Calculations on IrMg3 in P6_3cm with DFT-r2SCAN yield an ω_p of 4.5 eV, an rms Fermi velocity √⟨v_F²⟩ of 0.65 ×10⁶ m/s, an Allen–Dynes logarithmically averaged phonon energy of 13 meV, a λ-weighted rms phonon frequency √⟨ω²⟩ of 20 meV, a λ⟨(ħω)²⟩ of 96 meV² and a λ-weighted median phonon energy of 11 meV.
Calculations on SnAu in Pnma with DFT-r2SCAN yield an ω_p of 7.8 eV, an rms Fermi velocity √⟨v_F²⟩ of 1.12 ×10⁶ m/s, an electronic density of states N(E_F) for both spin directions of 0.41 per eV per atom, an electron–phonon coupling constant λ of 0.77, a λ_tr of 0.78 and an energy below which phonons contribute 50% of the transport coupling constant λ_tr of 6.8 meV.
Calculations on ZrMoN in P4/nmm with DFT-r2SCAN yield an ω_p of 5.0 eV, an rms Fermi velocity √⟨v_F²⟩ of 0.55 ×10⁶ m/s, an electronic density of states N(E_F) for both spin directions of 0.42 per eV per atom, an electron–phonon coupling constant λ of 0.47, a λ_tr of 0.49 and an energy below which phonons contribute 50% of the transport coupling constant λ_tr of 27 meV.
With DFT-r2SCAN, we obtain for La8As4Se3S in R-3m an ω_p of 3.9 eV, an rms Fermi velocity √⟨v_F²⟩ of 0.67 ×10⁶ m/s, an Allen–Dynes logarithmically averaged phonon energy of 15 meV, a λ-weighted rms phonon frequency √⟨ω²⟩ of 16 meV, a λ⟨(ħω)²⟩ of 66 meV² and a λ-weighted median phonon energy of 14 meV.
With DFT-r2SCAN, we obtain for Zn2PtMg in I4/mmm an ω_p of 6.7 eV, an rms Fermi velocity √⟨v_F²⟩ of 1.09 ×10⁶ m/s, an Allen–Dynes logarithmically averaged phonon energy of 11 meV, a λ-weighted rms phonon frequency √⟨ω²⟩ of 16 meV, a λ⟨(ħω)²⟩ of 73 meV² and a λ-weighted median phonon energy of 10 meV.
Calculations on Heusler ScCu2Ga in Fm-3m with DFT-r2SCAN yield an ω_p of 5.1 eV, an rms Fermi velocity √⟨v_F²⟩ of 0.66 ×10⁶ m/s, an electronic density of states N(E_F) for both spin directions of 0.33 per eV per atom, an electron–phonon coupling constant λ of 0.36, a λ_tr of 0.39 and an energy below which phonons contribute 50% of the transport coupling constant λ_tr of 11 meV.
Calculations on Os2LaSi2 in I4/mmm with PBEsol + spin-orbit coupling yield an ω_p of 4.1 eV, an rms Fermi velocity √⟨v_F²⟩ of 0.48 ×10⁶ m/s, an Allen–Dynes logarithmically averaged phonon energy of 17 meV, a λ-weighted rms phonon frequency √⟨ω²⟩ of 23 meV, a λ⟨(ħω)²⟩ of 160 meV² and a λ-weighted median phonon energy of 15 meV.
With PBEsol + spin-orbit coupling, we obtain for IrLaGe3 in I4mm an ω_p of 3.6 eV, an rms Fermi velocity √⟨v_F²⟩ of 0.57 ×10⁶ m/s, an Allen–Dynes logarithmically averaged phonon energy of 15 meV, a λ-weighted rms phonon frequency √⟨ω²⟩ of 18 meV, a λ⟨(ħω)²⟩ of 95 meV² and a λ-weighted median phonon energy of 14 meV.
Calculations on C15 LaPt2 in Fd-3m with PBEsol + spin-orbit coupling yield an ω_p of 2.7 eV, an rms Fermi velocity √⟨v_F²⟩ of 0.39 ×10⁶ m/s, an Allen–Dynes logarithmically averaged phonon energy of 11 meV, a λ-weighted rms phonon frequency √⟨ω²⟩ of 12 meV, a λ⟨(ħω)²⟩ of 33 meV² and a λ-weighted median phonon energy of 10 meV.
Calculations on Ti6Si2B in P-62m with DFT-r2SCAN yield an ω_p of 3.0 eV, an rms Fermi velocity √⟨v_F²⟩ of 0.32 ×10⁶ m/s, an electronic density of states N(E_F) for both spin directions of 0.49 per eV per atom, an electron–phonon coupling constant λ of 0.20, a λ_tr of 0.24 and an energy below which phonons contribute 50% of the transport coupling constant λ_tr of 28 meV.
Calculations on AlGaZnHf in Pmmm with DFT-r2SCAN yield an ω_p of 6.0 eV, an rms Fermi velocity √⟨v_F²⟩ of 1.01 ×10⁶ m/s, an Allen–Dynes logarithmically averaged phonon energy of 19 meV, a λ-weighted rms phonon frequency √⟨ω²⟩ of 22 meV, a λ⟨(ħω)²⟩ of 110 meV² and a λ-weighted median phonon energy of 19 meV.
With DFT-r2SCAN, we obtain for ZrSiSe in P4/nmm an ω_p (E ∥ a) of 2.4 eV and a c-axis plasma frequency of 1.2 eV.
With DFT-PBEsol, we obtain for Ca4Pd5P5 in Cmcm an ω_p (E ∥ a) of 3.9 eV, a plasma energy ħω_p in the b direction of 2.8 eV and a c-axis plasma frequency of 2.4 eV.
With DFT-r2SCAN, we obtain for Ag3YCa2 in P4/mmm an ω_p of 4.9 eV, an rms Fermi velocity √⟨v_F²⟩ of 0.56 ×10⁶ m/s, an Allen–Dynes logarithmically averaged phonon energy of 9.4 meV, a λ-weighted rms phonon frequency √⟨ω²⟩ of 12 meV, a λ⟨(ħω)²⟩ of 55 meV² and a λ-weighted median phonon energy of 8.5 meV.
Calculations on Y2CuGa3 in P3m1 with DFT-r2SCAN yield an ω_p of 2.5 eV, an rms Fermi velocity √⟨v_F²⟩ of 0.50 ×10⁶ m/s, an electronic density of states N(E_F) for both spin directions of 0.19 per eV per atom, an electron–phonon coupling constant λ of 0.18, a λ_tr of 0.17 and an energy below which phonons contribute 50% of the transport coupling constant λ_tr of 16 meV.
With DFT-r2SCAN, we obtain for InTa2Ti2 in I4/mmm an ω_p (E ∥ a) of 5.3 eV and a c-axis plasma frequency of 1.9 eV.
With DFT-r2SCAN, we obtain for GaZnCu6 in P-6m2 an ω_p (E ∥ a) of 7.2 eV and a c-axis plasma frequency of 8.9 eV.
With DFT-r2SCAN, we obtain for Cu2TiP2 in P-3m1 an ω_p of 2.5 eV, an rms Fermi velocity √⟨v_F²⟩ of 0.44 ×10⁶ m/s, an Allen–Dynes logarithmically averaged phonon energy of 22 meV, a λ-weighted rms phonon frequency √⟨ω²⟩ of 27 meV, a λ⟨(ħω)²⟩ of 99 meV² and a λ-weighted median phonon energy of 20 meV.
Calculations on δ-NiIn in Pm-3m with DFT-r2SCAN yield an ω_p of 7.0 eV, an rms Fermi velocity √⟨v_F²⟩ of 0.81 ×10⁶ m/s, an electronic density of states N(E_F) for both spin directions of 0.43 per eV per atom, an electron–phonon coupling constant λ of 0.36, a λ_tr of 0.45 and an energy below which phonons contribute 50% of the transport coupling constant λ_tr of 10 meV.
With DFT-r2SCAN, we obtain for β-MoGe2 in I4/mmm an ω_p of 2.2 eV, an rms Fermi velocity √⟨v_F²⟩ of 0.52 ×10⁶ m/s, an Allen–Dynes logarithmically averaged phonon energy of 22 meV, a λ-weighted rms phonon frequency √⟨ω²⟩ of 25 meV, a λ⟨(ħω)²⟩ of 66 meV² and a λ-weighted median phonon energy of 24 meV.
Calculations on MgEr2Ge2 in P4/mbm with DFT-r2SCAN yield an ω_p (E ∥ a) of 2.5 eV and a c-axis plasma frequency of 3.4 eV.
Calculations on SnCo8 in I4/mmm with DFT-PBEsol yield a majority-spin plasma energy of 4.2 eV, a majority-spin density of states at the Fermi level of 0.22 per eV per atom, an e–ph coupling parameter λ_maj of majority-spin electrons of 0.10, an electron–phonon transport coupling constant λ_tr for majority-spin carriers of 0.10, a Drude plasma energy ħω_p in the minority-spin channel of 2.0 eV and a minority-spin DOS at E_F of 1.01 per eV per atom.
With DFT-r2SCAN, we obtain for L12 Pt3Ti in Pm-3m an ω_p of 2.6 eV, an rms Fermi velocity √⟨v_F²⟩ of 0.38 ×10⁶ m/s, an Allen–Dynes logarithmically averaged phonon energy of 14 meV, a λ-weighted rms phonon frequency √⟨ω²⟩ of 18 meV, a λ⟨(ħω)²⟩ of 32 meV² and a λ-weighted median phonon energy of 17 meV.
With DFT-r2SCAN, we obtain for Pd2SrP2 in I4/mmm an ω_p of 5.0 eV, an rms Fermi velocity √⟨v_F²⟩ of 0.68 ×10⁶ m/s, an electronic density of states N(E_F) for both spin directions of 0.36 per eV per atom, an electron–phonon coupling constant λ of 0.53, a λ_tr of 0.54 and an energy below which phonons contribute 50% of the transport coupling constant λ_tr of 9.8 meV. In experiments on it, the electron–phonon coupling constant is 0.42 (single crystal, by McMillan's formula).
Calculations on PdRuY2 in P4/mmm with DFT-r2SCAN yield an ω_p of 3.7 eV, an rms Fermi velocity √⟨v_F²⟩ of 0.53 ×10⁶ m/s, an electronic density of states N(E_F) for both spin directions of 0.38 per eV per atom, an electron–phonon coupling constant λ of 0.14, a λ_tr of 0.14 and an energy below which phonons contribute 50% of the transport coupling constant λ_tr of 15 meV.
Calculations on GaRh2La2 in Cmce with DFT-r2SCAN yield an ω_p of 3.2 eV, an rms Fermi velocity √⟨v_F²⟩ of 0.32 ×10⁶ m/s, an electronic density of states N(E_F) for both spin directions of 0.83 per eV per atom, an electron–phonon coupling constant λ of 1.48, a λ_tr of 1.41 and an energy below which phonons contribute 50% of the transport coupling constant λ_tr of 6.9 meV.
Calculations on Pt8Ti in I4/mmm with PBEsol + spin-orbit coupling yield an ω_p of 4.7 eV, an rms Fermi velocity √⟨v_F²⟩ of 0.36 ×10⁶ m/s, an Allen–Dynes logarithmically averaged phonon energy of 14 meV, a λ-weighted rms phonon frequency √⟨ω²⟩ of 15 meV, a λ⟨(ħω)²⟩ of 75 meV² and a λ-weighted median phonon energy of 14 meV.
With DFT-r2SCAN, we obtain for YNi2Al3 in P6/mmm an ω_p (E ∥ a) of 3.6 eV and a c-axis plasma frequency of 4.7 eV.
With DFT-r2SCAN, we obtain for TlSc3B in Pm-3m an ω_p of 2.9 eV, an rms Fermi velocity √⟨v_F²⟩ of 0.29 ×10⁶ m/s, an electronic density of states N(E_F) for both spin directions of 0.79 per eV per atom, an electron–phonon coupling constant λ of 0.60, a λ_tr of 0.63 and an energy below which phonons contribute 50% of the transport coupling constant λ_tr of 19 meV.
Calculations on Sc3As2 in Pnma with DFT-r2SCAN yield an ω_p of 1.8 eV, an rms Fermi velocity √⟨v_F²⟩ of 0.21 ×10⁶ m/s, an electronic density of states N(E_F) for both spin directions of 0.59 per eV per atom, an electron–phonon coupling constant λ of 0.24, a λ_tr of 0.26 and an energy below which phonons contribute 50% of the transport coupling constant λ_tr of 22 meV.
Calculations on Ca2N in R-3m with DFT-r2SCAN yield an ω_p of 2.8 eV, an rms Fermi velocity √⟨v_F²⟩ of 0.53 ×10⁶ m/s, an Allen–Dynes logarithmically averaged phonon energy of 28 meV, a λ-weighted rms phonon frequency √⟨ω²⟩ of 34 meV, a λ⟨(ħω)²⟩ of 110 meV² and a λ-weighted median phonon energy of 30 meV. In the lab, it shows a plasma energy of 2.78 eV (Drude-Lorentz fit to reflectivity).
Calculations on Mg2Pd2Ga3 in C2/m with DFT-r2SCAN yield an ω_p of 5.6 eV, an rms Fermi velocity √⟨v_F²⟩ of 0.89 ×10⁶ m/s, an electronic density of states N(E_F) for both spin directions of 0.26 per eV per atom, an electron–phonon coupling constant λ of 0.40, a λ_tr of 0.39 and an energy below which phonons contribute 50% of the transport coupling constant λ_tr of 12 meV.